Calculated properties

| crystal | space group | system | method | remark | result | experiment |
|---|---|---|---|---|---|---|
| Zr3HfO8 | P-4m2 | - | DFT (PBEsol) | - | mean electron effective mass 0.81 m_e | - |
| NbTaSi | Ima2, #46 | - | MACE-MPA-0 (machine-learned potential) | - | bulk modulus 244 GPa | - |
| NaCl-type rubidium bromide | - | ε_biax = +1.5% in the (110) plane | DFT (PBE) | - | hole mass (harmonic mean over directions) 1.678 m_e; energy relative to the unstrained cell 1.162 meV/atom; mean in-plane stress, positive in tension 0.305 GPa | - |
| Na3As-type sodium antimonide | - | - | PBE+D3(BJ) | - | lowest optical phonon at the zone centre (negative if imaginary) 44.97 cm⁻¹ | - |
| LuInGa2O6 | P-3m1 | - | PBE0 | doubtful | calculated band gap 2.06 eV | - |
| RbZn4As3 | P4/mmm, #123 | - | DFT (PBEsol) | - | volume 21.8 Å³/atom | volume 22.52 Å³/atom (200 K, diffraction) |
| TaWSi2C4 | P3m1, #156 | - | PET-OMat-S (machine-learned potential) | - | volume 12.1 Å³/atom | - |
| TiTaRu2 | P4/mmm, #123 | ε_biax = +0.5% in the (001) plane | r2SCAN meta-GGA | - | mean Fermi velocity 3.179 10⁵ m/s; energy relative to the unstrained cell 0.300 meV/atom; mean in-plane stress, positive in tension 0.665 GPa | - |